Within HSE06, niobium triiodide (space group No. 15) is found to have a calculated smallest direct gap of 1.10 eV.

tetragonal CsAuBr3 perovskite (structure relaxed with r2SCAN+rVV10) was studied in G₀W₀@r2SCAN, plus r2SCAN's shift by spin-orbit coupling, where its calculated smallest direct gap equals 0.94 eV. Experiment gives it a band gap of 1.6 eV (optical measurement).